DFT results

Cd3ZnCa3 (Imm2) was studied in PET-MAD-S 1.6 (machine-learned potential), where its volume equals 26.9 Å³ per atom.

Within DFT-r2SCAN, FeSeO(0 1 0) surface (P2_1/c) (5.2 Å film) is found to have a largest spin moment on one atom of 3.261 μB.

A neutral vacant Sc site (Va_Sc) (14-fold site) in Ga3Sc9O2 (P-3m1) (28-atom cell) was studied in r2SCAN+SOC, where its density of states within about 0.4 eV of the Fermi level equals 0.820 states/eV per atom.

Within HISS, AlCr2C(11-20) surface (R3m) (7.0 Å film) (remark: doubtful) is found to have a work function of 4.15 eV.

AlZnMn2 (P4/mmm) was studied in r2SCAN-L, where its net magnetic moment equals 1.41 μB per atom.

The (001) surface of Ti2VO6 (Pnnm) (12.4 Å film) was studied in DFT-HSE06, where its surface energy equals 1.66 J/m².

Experiment gives Ta2CaSrN2O4 (alloy, I4/mcm) a band gap of 2.35 eV (diffuse reflectance). Within LAK, Ta2CaSrN2O4 (Pm) is found to have a calculated band gap of 2.11 eV.

Within DFT (LDA), Ga2SSe2(0 1 0) surface (Cm) (5.6 Å film) is found to have an ionization potential of 5.84 eV.